| formula | space group | case | theory | remark | result | lab value |
|---|---|---|---|---|---|---|
| MgZnO2 | R-3m | - | PBEsol+D3(BJ) | doubtful: it includes the strain energy of another functional's geometry | formation enthalpy -2.14 eV atom⁻¹ | - |
| alpha-La2WO6 | - | (001)-plane biaxial strain: -2.25% | DFT-r2SCAN | - | average volume per atom 14.7 A^3/atom | unstrained La2WO6 (Pmn21): volume = 15.04 Å³/atom (298 K, diffraction) |
| Y2FePt3Si4 | P-4m2 | - | DFT-r2SCAN | - | average volume per atom 16.5 A^3/atom | - |
| Ag4TeS5 | I4/m | - | DFT-PBEsol | - | average volume per atom 18.5 A^3/atom | - |
| LiY2RuO6 | C2/m | 10 GPa | DFT-HSE06 | - | magnetic moment 0.30 μB per atom | - |
| MnCo3 | P63/mmc | (0001)-plane biaxial strain: -1% | DFT-r2SCAN | - | calculated band gap 0.00 eV | - |
| lutetium monogermanide | Cmcm | - | HISS | - | electronic density of states near the Fermi level (within about 0.2 eV) 0.339 states/eV per atom; ⟨v_F⟩ 6.636 10⁵ m/s; polycrystalline shear modulus in the Voigt-Reuss-Hill approximation 62.91 GPa; Young's modulus (Voigt–Reuss–Hill average) 153.4 GPa; Poisson's ratio (Hill) 0.220; longitudinal wave speed c_L in a polycrystal 4.235 km/s | - |
| Cd3Hg2S5 | Imm2 | (001)-plane biaxial strain: +0.75% | Stillinger-Weber (force field) | - | average volume per atom 25.2 A^3/atom | - |
| C14H8S2 | P21/c | constrained to the C14H8Se2 lattice | HLE17 | doubtful | harmonic mean of the directional hole effective masses 5.183 m₀ | - |
| Sr2Mg2ZnAu3Ga4 | Cm | - | DFT-PBEsol | - | average volume per atom 20.8 A^3/atom | - |
| Si2GeSn | P2/m | - | DFT-r2SCAN | - | a-axis lattice constant 7.068 Å; lattice parameter b 4.076 Å; c 7.109 Å; theoretical density 4.257 g cm⁻³; average nearest-neighbor distance ⟨d_NN⟩ 2.458 Å; β angle of the conventional unit cell 109.5 degrees | - |
| WNi4 | I4/m | (110)-plane biaxial strain: +1.5% | DFT-PBEsol | - | electronic density of states near the Fermi level (within about 0.2 eV) 0.954 states/eV per atom; ΔE vs. the undeformed cell 5.774 meV per atom; mean in-plane stress σ_∥ (positive = tensile) 5.346 GPa | - |
| NaAg3HfTe4 | P-43m | - | DFT (LDA) | doubtful: it includes the strain energy of another functional's geometry | formation enthalpy -0.40 eV atom⁻¹ | - |
| Li2Sc2SiS6 | Cc | - | DFT-PBEsol | - | electron effective mass 2.51 m₀ | - |
| C2H8N2 | P21/c | at 4 GPa | TASK | doubtful | harmonic mean of the directional hole effective masses 1.037 m₀ | - |
| Li4Nb4SO7 | Cm | (001)-plane biaxial strain: +0.75% | BEEF-vdW | - | harmonic mean of the directional hole effective masses 0.753 m₀ | - |
| Rb4Te3Se | Pm | (001)-plane biaxial strain: -3% | rMS-RPBEl | - | harmonic mean of the directional hole effective masses 0.694 m₀ | - |
| MoGeO4 | P-421m | - | PBEsol+SOC | - | electronic density of states near the Fermi level (within about 0.4 eV) 0.343 states/eV per atom; largest local magnetic moment (spin contribution) 1.398 μ_B; maximum absolute site-resolved orbital moment m_orb 0.054 μ_B | - |
| LaHgPb | P63mc | - | DFT-PBEsol | - | electronic density of states near the Fermi level (within about 0.2 eV) 0.604 states/eV per atom; polycrystalline shear modulus in the Voigt-Reuss-Hill approximation 21.75 GPa; Young's modulus (Voigt–Reuss–Hill average) 57.61 GPa; elastic tensor component C11 90.78 GPa; elastic tensor component C12 62.57 GPa; elastic tensor component C13 33.43 GPa | - |
| TlRbLi2Te2 | P4mm | constrained to the CsRbLi2Te2 lattice | WC | - | calculated direct band gap 1.792 eV | - |
| Fe3Sn | Pm-3n | - | DFT-PBEsol | - | magnetic moment 1.79 μB per atom | Fe3Sn (P63/mmc): saturation moment per atom = 1.7 μB (single crystal, 2 K, SQUID magnetometry) |
| MnFe3PtNi3 | Imm2 | - | optPBE-vdW | - | calculated band gap 0.00 eV | - |
| MgAgAlSe3 | Cm | under uniaxial strain of -1% in the [010] direction | DFT-HSE06 | - | average volume per atom 25.2 A^3/atom | - |
| Cd2Hg4Se3S3 | P1 | (010)-plane biaxial strain: +2% | DFT-r2SCAN | - | a-axis lattice constant 7.550 Å; lattice parameter b 7.325 Å; c 7.557 Å; theoretical density 6.690 g cm⁻³; average nearest-neighbor distance ⟨d_NN⟩ 2.600 Å; minimum distance from Se to its nearest neighbors 2.659 Å | - |